crystal; symmetry; case; functional; remark; result; experiment
ordered W0.25Mo0.75S1.5Se0.5; #44; under an applied pressure of 0.5 GPa; rev-vdW-DF2; -; direction-averaged hole mass mh (harmonic mean) 0.789 m₀; -
HfTi2Cu4Si4; #44; +1% isotropic strain within the (010) plane; DFT-r2SCAN; -; "largest Cu–ligand distance in the first coordination shell 2.457 Å; perpendicular strain ε⊥ along the (010) normal -0.860 %"; -
C22H18O2; #2; under an applied pressure of 2 GPa; DD-PBE0; -; calculated min. direct gap 4.164 eV; -
scandium monoselenide; #194; -; r2SCAN+rVV10; -; Debye temperature from elastic wave velocities 395.6 K; -
CaGa4O7; #15; shear strain of +4.5% between the [100] and [010] directions; WC; doubtful: the cell may not be fully relaxed; calculated min. direct gap 2.626 eV; -
Li2YSbS4; #119; -; MACE-MPA-0 (machine-learned potential); without LO-TO splitting; top zone-centre optical mode 269 cm^-1; -
Zr2TiPtS8; #10; -; PBEsol+DMFT; -; "max. long-lived d moment (PM state) 0.042 μ_B; max. instantaneous d moment 1.395 μ_B"; -
ordered PbS0.5Te0.5; #122; -; DFT-HSE06; -; calculated energy gap 1.06 eV; -
ordered Mg0.875Zn0.125; #187; -; rVV10; doubtful; DOS within ~0.2 eV of EF 0.340 states/eV per atom; -
CdPb7Te8; #160; -; DFT-r2SCAN; -; electron effective mass m* 0.54 m₀; -
LaAlF6; Fm-3m; -2% uniaxial strain along [110]; DD-RSH-CAM; -; calculated min. direct gap 14.07 eV; -
zinc metasilicate; #38; -; SOGGA; -; total (electronic + ionic) dielectric constant 6.1; -
ordered Mg0.25Cd0.25Zn0.25Hg0.25Te; #25; -2% strain applied along the [010] axis; DFT-PBEsol; -; electron effective mass m* 0.07 m₀; -
UAsTe; #129; -; DFT-r2SCAN; -; "single-crystal elastic constant C13 49.16 GPa; single-crystal elastic constant C33 90.17 GPa; single-crystal elastic constant C44 43.90 GPa; largest atomic spin magnetic moment 2.500 μ_B; polycrystalline Poisson's ratio ν (Hill average) 0.261; vL (polycrystal) 3.627 km/s"; UAsTe (UGeTe type, I4/mmm): ordered moment 1.6 μB (for U)
MnAg9Au2; #123; -; PBEsol+DMFT; -; calculated energy gap 0.00 eV; -
ZrSeTe; C2/m; -; r2SCAN+D3(BJ); -; volume per atom 28.5 Å3/atom; -
C12H12F4CuN2; #2; -; r2SCAN+D3(BJ)-ATM; doubtful; direction-averaged hole mass mh (harmonic mean) 5.827 m₀; -
Nb3Pd; #223; -; DFT-r2SCAN; -; volume per atom 17.3 Å3/atom; -
Pd9Ni2Se; #123; -; DFT-HSE06; doubtful; magnetic moment per atom 0.47 μ_B/atom; -
Mg3SnSe4; #121; -; EV93; -; calculated min. direct gap 2.164 eV; -
RbKSc2P2O; #107; -; DFT-PBEsol; -; ΔEf -1.53 eV/atom; -
AlBiTe; #62; lattice parameters set to InBiTe values; M06-2X; -; calculated energy gap 3.14 eV; -
vanadium(III) chloride; -; two-dimensional crystal; r2SCAN+rVV10; -; conduction band minimum below the vacuum level 6.12 eV; -
indium nitride; #136; -1.5% isotropic strain within the (001) plane; SCAN; doubtful: the gap is so narrow that the bands may be crossed or inverted; calculated energy gap 0.13 eV; unstrained InN (P63mc): band gap 0.7 eV (approximate)
Cu3As2O8; #2; -2.25% strain applied along the [100] axis; DFT-HSE06; not the ground state; volume per atom 12.2 Å3/atom; unstrained Cu3As2O8 (P21/c): volume 11.37 Å³/atom (diffraction)
KTaN2; #227; -; DFT-r2SCAN; -; calculated min. direct gap 1.888 eV; KTaN2 (Pbca): band gap 2.5 eV (powder, diffuse reflectance)
Zr2Nb2Ta4SiGe3; I4mm; -0.8% uniaxial strain along [001]; DFT-r2SCAN; -; "DOS within ~0.4 eV of EF 0.413 states/eV per atom; energy relative to the unstrained structure 1.133 meV/atom; uniaxial stress (+ tensile, − compressive) -2.581 GPa"; -
Zr2NbRh2; #71; lattice parameters set to Zr2NbCo2 values; DFT-HSE06; -; Debye temperature from elastic wave velocities 321.7 K; -
Cd5SeTe4; I-4; +4.5% shear strain between [110] and [001]; DFT-r2SCAN; -; "average nearest-neighbour interatomic distance 2.750 Å; shortest Cd nearest-neighbour distance 2.670 Å; largest Cd–ligand distance in the first coordination shell 2.858 Å"; -
Cu3PSe4; I-42m; -; vdW-DF; -; "Voigt–Reuss–Hill shear modulus 18.55 GPa; VRH-averaged elastic modulus E 49.59 GPa; single-crystal elastic constant C11 67.15 GPa; single-crystal elastic constant C12 43.29 GPa; single-crystal elastic constant C13 43.26 GPa; single-crystal elastic constant C33 62.86 GPa"; -
IrSn2; #225; -; PET-MAD-S 1.6 (machine-learned potential); -; "vL (polycrystal) 3.751 km/s; isotropic aggregate VS 1.758 km/s; Debye temperature from elastic wave velocities 211.6 K"; -
C6Cl4S4; #14; -; PET-MAD-S 1.6+D3(BJ) (machine-learned potential); -; "Voigt–Reuss–Hill shear modulus 3.83 GPa; VRH-averaged elastic modulus E 10.17 GPa; polycrystalline Poisson's ratio ν (Hill average) 0.327"; -